Simulation summary

GLLB-SC gives a trigonal SnSi₅(11-20) slab (P3m1) (H-terminated 4.0 Å slab) a calculated band gap of 3.18 eV. optB88-vdW predicts that a (110)-oriented film of ScNbGa₂ (thickness ≈ 8 Å, Hf substituted for the outermost Nb) has a density of states N(E) averaged over approximately E_F ± 0.2 eV of 0.788 states/eV per atom. CHGNet 0.3.0+D3(BJ) (machine-learned potential) predicts that a freestanding sheet of monoclinic ordered W₀.₅Mo₀.₅O₂ (Cm) (5L) has a cleavage energy E_cl of 0.36 J/m². PBE predicts that CuCrS2 (R3m) has a maximum site-projected spin moment of 2.708 μ_B. When it is measured, the ordered moment is 2.37 μB (for Cr, by neutron diffraction).